## Be2ZnF6 (C222)
SevenNet-l3i5+D3(BJ) (machine-learned potential) results
atomic volume: 15 Å^3/atom

## VMo3Te2S6 (Pm, monoclinic)
rVV10 results
atomic volume: 21 Å^3/atom

## ordered PtGe0.5Si0.5 (Pmma, orthorhombic)
PET-OMAD-S (machine-learned potential) results
atomic volume: 15 Å^3/atom

## IrO2 (Pa-3)
r2SCAN results
atomic volume: 10 Å^3/atom
experimental value: IrO2 (P42/mnm): volume 10.68 Å³/atom (diffraction)

## TaNbRu2 (P4/mmm)
r2SCAN results
atomic volume: 16 Å^3/atom

## PbSbAsO6 (P312, trigonal)
PBE results
atomic volume: 14 Å^3/atom

## CdS (P63mc, hexagonal)
WC results
atomic volume: 25 Å^3/atom
experimental value: CdS (F-43m): volume 24.81 Å³/atom (diffraction)

## HfPtSi (Pnma)
PET-OMAD-S (machine-learned potential) results
atomic volume: 16 Å^3/atom
experimental value: volume 15.91 Å³/atom (diffraction)

## SrPbZrTiO6 (P4mm, tetragonal)
MACE-MPA-0 (machine-learned potential) results
atomic volume: 14 Å^3/atom

## Ga3PAs2 (P63mc, hexagonal)
PET-MAD-S 1.6+D3(BJ) (machine-learned potential) results
atomic volume: 22 Å^3/atom

## CuAu-ordered InGaP2 (P-4m2)
RPBE results
atomic volume: 24 Å^3/atom

## hcp Mg
PBE results
atomic volume: 23 Å^3/atom
experimental value: volume 23.79 Å³/atom (diffraction)